Simulation summary

Formula, Space group, System, Functional, Remark, Result, measured
bismuth tetratitanate, "C2/m, monoclinic", -, HSE06, -, shortest distance from Ti to its first shell of neighbours 1.783 Å; longest distance from Ti to its first shell of neighbours 2.269 Å, -
BaZn2GaSi, I4mm, -, LDA (VWN), -, theoretical band gap 0.00 eV, -
InGaAl2N4, "P-42m, tetragonal", -, r2SCAN, -, energy of formation -0.91 eV/atom, -
Hg3ZnSTe3, R3m, +1.2% biaxial strain in the (11-20) plane, Stillinger-Weber (force field), -, "energy relative to the unstrained cell 1.979 meV/atom; mean in-plane stress, positive in tension 0.879 GPa", -
Pt3TeS5, Cm, "+3% uniaxial strain along [010], other dimensions held", rev-vdW-DF2, -, density of states within about 0.2 eV of the Fermi level 0.114 states/eV per atom, -
Pb3Sn3SeS5, Cm, -0.75% biaxial strain in the (100) plane, r2SCAN, without LO-TO splitting, top optical phonon 237 cm-1, -
SrCr2C2, "I4/mmm, tetragonal", -, PBEsol, -, lowest optical phonon at the zone centre (negative if imaginary) 87.46 cm⁻¹, -
SrMg2S3, "P-3m1, trigonal", -, HSE06, -, theoretical band gap 3.51 eV, -
L21 FeCo2Ge, -, -1.2% uniaxial strain along [110], PBEsol, without LO-TO splitting, top optical phonon 258 cm-1, -
LiCuSc2Se4, "I-42m, tetragonal", -, sX-LDA, -, theoretical band gap 2.64 eV, -
calcium oxide, -, +1% biaxial strain in the (110) plane, rigid-ion Morse (force field), without LO-TO splitting, top optical phonon 392 cm-1, unstrained CaO (Fm-3m): highest zone-centre phonon 311 cm⁻¹
HfPd2Cu, "P4/mmm, tetragonal", -, HSE06, -, theoretical band gap 0.00 eV, -
magnesium selenide, "R3m, rhombohedral", -, SCAN+rVV10, -, theoretical band gap 3.33 eV, "MgSe (zinc blende, F-43m): band gap 4.05 eV (300 K)"
HfZrS4, C2/m, "-4.5% uniaxial strain along [010], other dimensions held", r2SCAN+D3(BJ), -, mean distance to the nearest neighbour 2.521 Å; shortest distance from S to its first shell of neighbours 2.509 Å; longest distance from S to its first shell of neighbours 2.564 Å, -
In2SbGaAlAs5, "Cm, monoclinic", +1.5% uniaxial strain along [001], SevenNet-0 (machine-learned potential), -, volume 27.8 Å³/atom, -
FeNiP, "P-62m, hexagonal", +5.4% shear strain between [11-20] and [0001], PBEsol, -, net moment 0.39 μB/atom, -
Sn5GeSi3C3, "Cm, monoclinic", +1% biaxial strain in the (010) plane, r2SCAN, -, "density of states within about 0.4 eV of the Fermi level 0.095 states/eV per atom; energy relative to the unstrained cell 2.511 meV/atom; mean in-plane stress, positive in tension 1.915 GPa", -
Pt3Rh, "P-6m2, hexagonal", on the lattice of Pt3Au, PBEsol, -, density of states within about 0.2 eV of the Fermi level 1.881 states/eV per atom; mean Fermi velocity 2.999 10⁵ m/s; spin polarisation near the Fermi level 1.60 %; largest spin moment on one atom 0.322 μB; Drude plasma energy (mean over directions) 6.196 eV; Drude plasma energy (in the basal plane) 6.896 eV, -
B2AsSb, "P-4m2, tetragonal", -, PET-OMat-S (machine-learned potential), -, mean lattice thermal conductivity at 300 K 255.0 W/(m K); lattice thermal conductivity across the c axis at 300 K 292.9 W/(m K); lattice thermal conductivity along the c axis at 300 K 179.1 W/(m K); mean lattice thermal conductivity at 300 K with a single isotope of each element 324.1 W/(m K), -
ScGe, Cmcm, -, r2SCAN+SOC, -, volume 19.1 Å³/atom, -
SrCa5Se6, "C2/m, monoclinic", -, r2SCAN, -, density 3.916 g/cm³; mean distance to the nearest neighbour 2.957 Å; lattice constant a 7.342 Å; lattice constant b 12.72 Å; lattice constant c 7.341 Å; β of the conventional cell 109.5 °, -
CaYZn, I4mm, -, LDA+SOC, -, density of states within about 0.2 eV of the Fermi level 1.135 states/eV per atom; mean Fermi velocity 2.106 10⁵ m/s, -
Sr3Zn3BiAs2H3, "R3, rhombohedral", -, PBEsol, -, mean electron mass 0.10 m_e, -
lithium strontium orthosilicate, "I-42m, tetragonal", -, G0W0+BSE, -, binding energy of the lowest direct exciton 0.865 eV; energy of the lowest bright exciton 7.952 eV; refractive index at 589 nm with excitons 1.721, -
Ta4CP2N, "P-3m1, trigonal", -, PET-OMat-S (machine-learned potential), -, energy of formation -0.77 eV/atom, -
NbVB2, "Pmc21, orthorhombic", -, PBEsol, -, lowest optical phonon at the zone centre (negative if imaginary) 218.2 cm⁻¹; electron-phonon coupling constant λ 0.177; electrons' mean free path at 300 K 14.15 nm, -
Cs2RbK3TeS2Se3, P1, -, PBEsol, -, bulk modulus 15 GPa, -
InGaY2N4, "R3m, rhombohedral", -, PBEsol, -, lowest optical phonon at the zone centre (negative if imaginary) 42.96 cm⁻¹, -
Ba2SrCaC4O12, "Pm, monoclinic", -, MACE-MPA-0+D3(BJ) (machine-learned potential), -, volume 14.2 Å³/atom, -
BaSnSSe, Pmm2, on the lattice of SrSnSSe, LDA, -, theoretical smallest direct gap 0.340 eV, -
Pd3Cu, I4/mmm, -, r2SCAN+rVV10, "doubtful: the average over energy may be far from the value at the Fermi level itself, and can even change the other way", density of states within about 0.2 eV of the Fermi level 1.284 states/eV per atom, -
NbTa2W3, "P-3m1, trigonal", -, r2SCAN, -, phonon-limited resistivity at 300 K 8.2 μΩ cm, -